According to HSE06+D3, C28H14S2 (space group P-1, no. 2) has a computed lowest direct band-gap energy E_dir of 2.069 eV and a hole effective mass (harmonic mean over directions) of 2.392 m_e.

According to Hartree-Fock, Al4Ta3NbO16 (space group C2, no. 5) has a computed lowest direct band-gap energy E_dir of 13.57 eV.

In experiments on unstrained BaNb2O6 (C2221), the band gap is 3.84 eV (powder, diffuse reflectance). At the HSE06 level, BaNb2O6 (space group Pmma) (+1.2% biaxial strain in the (001) plane) shows a computed lowest direct band-gap energy E_dir of 3.769 eV.

According to HSE06, AgYTe2 (space group I-42d, no. 122) has a computed lowest direct band-gap energy E_dir of 2.711 eV and a hole effective mass (harmonic mean over directions) of 1.367 m_e.

At the GLLB-SC level, CsSrCO3F (space group P-6m2) shows a computed lowest direct band-gap energy E_dir of 8.788 eV.

At the r2SCANh level, GeBr3 (space group R-3) shows a computed lowest direct band-gap energy E_dir of 3.875 eV.

At the HSE06+D3(BJ) level, C28H14Cl2N4 (space group P-1, no. 2) (+1.5% biaxial strain in the (001) plane) (remark: doubtful: the k-mesh, or the interpolation on it, may be too coarse) shows a computed lowest direct band-gap energy E_dir of 0.235 eV.

According to HSE06, a free-standing 2D crystal of WMoO6 (+0.8% biaxial strain in its plane) has a computed lowest direct band-gap energy E_dir of 3.956 eV, a hole effective mass (harmonic mean over directions) of 1.129 m_e, an energy relative to the unstrained structure of 1.007 meV atom⁻¹ and a mean normal membrane stress (tension positive) of 1.545 N/m.

According to HSE06, Ba2Au2STeF2 (space group P4mm) has a computed lowest direct band-gap energy E_dir of 1.443 eV.

At the r2SCAN+D3(BJ) level, In2AlGaSe6 (space group R3m) (-1.5% uniaxial strain along [11-20]) shows a computed lowest direct band-gap energy E_dir of 0.990 eV.

At the DD-RSH-CAM level, Sr3MgFe2O9 (space group P-3m1) (-4.5% biaxial strain in the (0001) plane) shows a computed lowest direct band-gap energy E_dir of 1.324 eV and a largest local spin magnetic moment μ_spin of 3.568 μ_B.

Measurements on Ta2O5 (Amm2) at ambient pressure find a band gap of 4.0 eV (powder, diffuse reflectance). At the HSE06 level, Ta2O5 (space group C2/m, no. 12) (at 3 GPa) shows a computed lowest direct band-gap energy E_dir of 3.544 eV and a median ħω of optical transitions of 9.228 eV.

At the DD-r2SCANH level, BaSrSe2O8 (space group P-3m1) (on the lattice of BaSrS2O8) shows a computed lowest direct band-gap energy E_dir of 8.221 eV.

According to HSE06, Ga3Al3P4N2 (space group P3m1, no. 156) (-3.6% biaxial strain in the (11-20) plane, other dimensions held) has a computed lowest direct band-gap energy E_dir of 0.691 eV, an energy relative to the unstrained structure of 40.67 meV atom⁻¹ and a half-trace of the in-plane stress tensor (compression negative) of -11.52 GPa.

At the vdW-DF-cx level, Cd2ZnSSe2 (space group Cmc21, no. 36) shows a computed lowest direct band-gap energy E_dir of 1.048 eV.

Experiment gives unstrained InS (orthorhombic, Pnnm) a smallest direct gap of 2.58 eV (single crystal, 10 K, optical absorption). According to HSE06, InS (space group Pnnm, no. 58) (+3.38% shear strain between [010] and [100]) has a computed lowest direct band-gap energy E_dir of 2.440 eV and a median ħω of optical transitions of 5.054 eV.

According to PBEsol, BaVSbO6 (space group P312) (on the lattice of BaTaSbO6) has a computed lowest direct band-gap energy E_dir of 1.378 eV.

As measured, Ga2Te5 (I4/m) has a smallest direct gap of 1.36 eV (film, optical absorption corrected for scattering). According to evGW@r2SCAN, Ga2Te5 (space group Cmc21, no. 36) (+0.8% uniaxial strain along [100]) has a computed lowest direct band-gap energy E_dir of 1.584 eV.

According to GW (G₀W₀@r2SCAN), CdPbO3 (space group R-3) (remark: doubtful) has a computed lowest direct band-gap energy E_dir of 0.759 eV.

At the HSE06 level, In5AlSb6 (space group C222, no. 21) shows a computed lowest direct band-gap energy E_dir of 0.550 eV.

At the HSEsol level, SrTaH7 (space group P21/m, no. 11) (at 3 GPa) shows a computed lowest direct band-gap energy E_dir of 2.325 eV.

According to HSE06, SrCaSn2O6 (space group P4/mmm) has a computed lowest direct band-gap energy E_dir of 3.436 eV.

According to HSE06, RbIF (space group I4/mmm, no. 139) (on the lattice of CsIF) has a computed lowest direct band-gap energy E_dir of 2.886 eV.

According to r2SCAN+D3(BJ), PNO2Cl6 (space group C2/m, no. 12) has a computed lowest direct band-gap energy E_dir of 1.061 eV.